Calculated properties

According to SevenNet-l3i5 (machine-learned potential), orthorhombic InCu (space group Pmma) has an average volume per atom of 17.8 Å^3/atom. According to SCAN+rVV10, Co4Mn3Fe (space group Im-3m) has an average volume per atom of 11.2 Å^3/atom. At the DFT-r2SCAN level, tetragonal MnCr2CuN (space group P4/mmm) shows an average volume per atom of 12.0 Å^3/atom. According to DFT-r2SCAN, V7Pt (space group I4/mmm) has an average volume per atom of 13.3 Å^3/atom. According to DFT-r2SCAN, KAg2CuO2 (space group I4/mmm) has an average volume per atom of 16.5 Å^3/atom. At the DFT-HSE06 level, VWGe4 (space group C2/m) shows an average volume per atom of 14.6 Å^3/atom. According to DFT-r2SCAN, α-GeTe (space group R3m) (ε_[11-20] = +2%, uniaxial) has an average volume per atom of 28.1 Å^3/atom. Measurements on unstrained GeTe (Fm-3m) find a volume of 27.27 Å³/atom (diffraction). At the DFT-PBEsol level, trigonal Cu3Al3SeS5 (space group P31m) shows an average volume per atom of 18.7 Å^3/atom.